crystal & space group & case & method & remark & result & experiment \\
\hline
(0001) rhombohedral MoF$_{3}$ surface & R$\bar{3}$c & a half layer of Mo termination above 3 F, from the bulk band edges & HSE06 & - & ionization energy 7.0 eV & - \\
orthorhombic Sr$_{2}$Si & - & Li at an interstitial site (Li$_{\mathrm{i}}$) & r2SCAN with HSE06 band edges & - & charge-state transition level (+/0) referenced to the VBM 0.81 eV; charge-state transition level (+/0) under the CBM 0.01 eV & - \\
half-Heusler CaAuBi & - & dilute Si impurity & r2SCAN+rVV10 & it replaces Bi & dissolution enthalpy under solute-saturated conditions 0.43 eV; misfit volume ΔV -13.8 Å³ per solute atom & - \\
rhombohedral ZnGaAsS & R3m & S monovacancy (VS), in the growth that favours it most & r2SCAN with HSE06 band edges & further charges may be stable & defect formation energy at mid-gap 1.69 eV & - \\
FeCo3Ga2 & P4/mmm & (100) surface, ending in half a plane of FeGa2 over 3 Co & r²SCAN & - & direction-averaged surface stress (tensile positive) 2.2 N/m & - \\
monoclinic Na$_{3}$BP$_{2}$ & P2$_{1}$/c & P monovacancy (VP), site 4e at 0.45 0.06 0.73 & DD-RSH-CAM & further charges may be stable & charge-state transition level (+/0) referenced to the VBM 2.25 eV; charge-state transition level (+/0) under the CBM 1.02 eV; charge-state transition level (0/-) referenced to the VBM 2.79 eV; charge-state transition level (0/-) under the CBM 0.49 eV; charge-state transition level (-/2-) referenced to the VBM 3.18 eV; charge-state transition level (-/2-) under the CBM 0.09 eV & - \\
(10$\bar{1}$) monoclinic CsTbP$_{4}$O$_{12}$ surface & P2$_{1}$ & a half layer of O termination above 2 O, a half layer of O and TbP, from the bulk band edges & HSE06 & 4f levels left out & EA 2.1 eV & - \\
cubic La$_{2}$O$_{3}$ & Ia$\bar{3}$ & neutral La monovacancy (VLa), site 24d at 0.28 0 0.25, La-rich & r²SCAN & - & energy of formation 12.5 eV & - \\
monoclinic Ag$_{2}$TeO$_{3}$ & P2$_{1}$/c & substitutional Sb impurity at the Te site (SbTe), in equilibrium with the phases into which the crystal would decompose & r2SCAN with HSE06 band edges & - & defect formation energy of the +1 charge state for E$_{F}$ at the valence band edge 2.25 eV; defect formation energy of the 0 charge state for E$_{F}$ at the valence band edge 2.16 eV; defect formation energy of the -1 charge state for E$_{F}$ at the valence band edge 3.14 eV & - \\
UAs2 & P4/nmm & (100) surface, ending in UAs2 over UAs2 & r²SCAN & - & surface formation energy 1.3 J m-2 & - \\
diamond-cubic C & - & diffusion of interstitial Pt, neutral charge state & HSE06 & - & three-dimensional diffusion barrier 4.65 eV & - \\
BiTaO4 & P-1 & (01-1) surface, ending in O over O and TaO, from the bulk band edges & HSE06 & - & ionization energy 8.6 eV & - \\
rock-salt CrN & - & - & r²SCAN & - & magnetization M 0.0 μB per atom & - \\
half-Heusler TiCoSb & - & substitutional C impurity at the Sb site (CSb) & r2SCAN with HSE06 band edges & - & charge-state transition level (3+/+) referenced to the VBM 0.37 eV; charge-state transition level (3+/+) under the CBM 1.04 eV; charge-state transition level (+/0) referenced to the VBM 0.47 eV; charge-state transition level (+/0) under the CBM 0.94 eV; charge-state transition level (0/-) referenced to the VBM 0.48 eV; charge-state transition level (0/-) under the CBM 0.92 eV & - \\
HgO & P3221 & - & r2SCAN+rVV10 & - & mean atomic volume 16 Å3/atom & HgO (Imm2): volume 16.13 Å³/atom (diffraction) \\
monoclinic Sr$_{3}$B$_{6}$O$_{11}$F$_{2}$ & P2$_{1}$ & O interstitial (O$_{\mathrm{i}}$), in the growth that favours it most & r2SCAN with HSE06 band edges & - & defect formation energy of the +2 charge state for E$_{F}$ at the valence band edge 1.67 eV; defect formation energy of the +1 charge state for E$_{F}$ at the valence band edge 1.75 eV; defect formation energy of the 0 charge state for E$_{F}$ at the valence band edge 3.02 eV; defect formation energy of the -1 charge state for E$_{F}$ at the valence band edge 5.23 eV; defect formation energy of the -2 charge state for E$_{F}$ at the valence band edge 8.02 eV & - \\
rhombohedral Ge$_{2}$TeSe & R3m & Te antisite on the Se site (TeSe) & r2SCAN+rVV10 with HSE06 band edges & further charges may be stable & charge-state transition level (0/2-) referenced to the VBM 0.33 eV; charge-state transition level (0/2-) under the CBM 0.13 eV & - \\
alpha-Al$_{2}$O$_{3}$ & - & F–vacancy complex (FO–VO) & HSE06 & - & charge-state transition level (3+/2+) referenced to the VBM 3.23 eV; charge-state transition level (3+/2+) under the CBM 4.87 eV; charge-state transition level (2+/+) referenced to the VBM 3.61 eV; charge-state transition level (2+/+) under the CBM 4.50 eV; charge-state transition level (+/0) referenced to the VBM 6.70 eV; charge-state transition level (+/0) under the CBM 1.41 eV & - \\
orthorhombic Cu$_{3}$PSe$_{2}$S$_{2}$ & Pmn2$_{1}$ & S interstitial (S$_{\mathrm{i}}$), in the growth that favours it most & r2SCAN with HSE06 band edges & further charges may be stable & defect formation energy at mid-gap 1.91 eV & - \\
Al$_{0.75}$Mo$_{0.25}$N & P6$_{3}$mc & random substitutional alloy & r²SCAN & - & site-averaged size of the atomic-sphere spin moment on molybdenum 0.21 Bohr magnetons & - \\
orthorhombic Li$_{2}$PdO$_{2}$ & Immm & Li interstitial (Li$_{\mathrm{i}}$) & HSE06 & further charges may be stable & charge-state transition level (+/0) referenced to the VBM 2.32 eV; charge-state transition level (+/0) under the CBM 0.88 eV & - \\
(101) tetragonal InAlP$_{2}$ surface & I$\bar{4}$2d & a half layer of P termination above In & r²SCAN & - & surface formation energy 1.1 J m-2 & - \\
(10$\bar{1}$0) C40 WSi$_{2}$ surface & - & 2 Si termination above Si & r²SCAN & - & E$_{vac}$ − E$_{F}$ 4.8 eV & WSi2 (I4/mmm): work function 4.7 eV (300 K) \\
ErCo2Si2 & I4/mmm & (101) surface, ending in half a plane of Er over Co & r²SCAN & - & displacement of surface erbium atoms away from the middle of the slab -0.22 angstrom & - \\